Formula  Symmetry  Case  Theory  Result  experimental value
Pb$_{4}$SnSe$_{3}$Te$_{2}$  No. 107  -  PBEsol  ΔE$_{f}$ -0.43 eV per atom  -
CoPt2Zn  P4mm  -  r²SCAN  ΔE$_{f}$ -0.19 eV per atom  -
GaInO$_{3}$  No. 160  -  PBEsol  cell volume per atom 12.1 Å^3/atom  GaInO3 (P63/mmc): volume 11.42 Å³/atom (diffraction)
CdI2-type iron(II) bromide  -  moments aligned in the same direction  r2SCAN+rVV10  cell volume per atom 24.6 Å^3/atom  FeBr2 (P-3m1): volume 25.63 Å³/atom (293 K, diffraction)